DFT results

La4O4Se3 in Imm2 (no spin) was studied in r2SCAN+rVV10, where its formation enthalpy equals -3.15 eV atom⁻¹. trigonal CsNaRe₂O₈ in P3̄m1 was studied in r2SCAN meta-GGA, where its formation enthalpy equals -2.01 eV atom⁻¹. tetragonal LaNi₄Sn₂ in I4/mcm was studied in r2SCAN+rVV10, where its formation enthalpy equals -0.43 eV atom⁻¹. orthorhombic Na₂NiMnO₄ in Imma was studied in r2SCAN meta-GGA, where its formation enthalpy equals -1.78 eV atom⁻¹. Within r2SCAN+U+rVV10, TiBr2Cl in Cmcm is found to have a formation enthalpy of -1.54 eV atom⁻¹. TlGaCl4 in I41/a was studied in DFT (PBE), where its formation enthalpy equals -1.20 eV atom⁻¹. monoclinic calcium metatantalate in C2/m was studied in DFT (PBE), where its formation enthalpy equals -2.99 eV atom⁻¹. orthorhombic CsCu₂H₃ in Cmcm was studied in r2SCAN meta-GGA, where its formation enthalpy equals -0.10 eV atom⁻¹. Au4SeS in P4mm was studied in r2SCAN+D4, where its formation enthalpy equals 0.03 eV atom⁻¹. monoclinic Cu₇Sn₃S₁₀ in C2 was studied in DFT (PBE), where its formation enthalpy equals -0.34 eV atom⁻¹. Within r2SCAN+U, monoclinic LuFeO₂(OH)₂ in Cc is found to have a formation enthalpy of -2.15 eV atom⁻¹. Within r2SCAN meta-GGA, HfO2 in Pca21 (no spin) is found to have a formation enthalpy of -3.78 eV atom⁻¹. In the lab, HfO2 (phase not stated) shows a formation enthalpy of -1145.5 kJ/mol. Zn4N2IBr in Pmc21 was studied in DFT (PBE), where its formation enthalpy equals -0.29 eV atom⁻¹. Within r2SCAN+U, GaV2O4 in I41/amd is found to have a formation enthalpy of -2.37 eV atom⁻¹. tetragonal LuSbTe in P4/nmm (non-spin-polarized) was studied in r2SCAN meta-GGA, where its formation enthalpy equals -1.10 eV atom⁻¹. Within r2SCAN+rVV10, monoclinic antimony trifluoride in C2/m is found to have a formation enthalpy of -2.39 eV atom⁻¹. Experiment gives SbF3 (Ama2) a formation enthalpy of -916.1 kJ/mol, or -2.374 eV/atom. Within HSE06 hybrid DFT, Ba(XeF2)5(AsF6)2 in Fmmm is found to have a formation enthalpy of -1.60 eV atom⁻¹. Within r2SCAN meta-GGA, tetragonal Sr₂PdH₂O₂ in I4/mmm is found to have a formation enthalpy of -1.66 eV atom⁻¹. Within r2SCAN meta-GGA, orthorhombic bismuth sulfoiodide in Pnma is found to have a formation enthalpy of -0.47 eV atom⁻¹. As measured, BiSI (Pnma) has a formation enthalpy of -120 kJ/mol (at 298 K, by electromotive force measurements). orthorhombic MnCrGeO₆ in Amm2 was studied in r2SCAN+U, where its formation enthalpy equals -1.93 eV atom⁻¹. Within DFT (PBE), rhombohedral K₃(CO₃)F in R3̄c is found to have a formation enthalpy of -2.00 eV atom⁻¹. monoclinic Mg₂In₂Se₅ in C2 was studied in r2SCAN+rVV10, where its formation enthalpy equals -1.00 eV atom⁻¹. Within r2SCAN meta-GGA, monoclinic NaCaSbO₄ in P2/m is found to have a formation enthalpy of -2.23 eV atom⁻¹. monoclinic Li₃CoFeO₅ in C2 was studied in r2SCAN+U, where its formation enthalpy equals -1.77 eV atom⁻¹.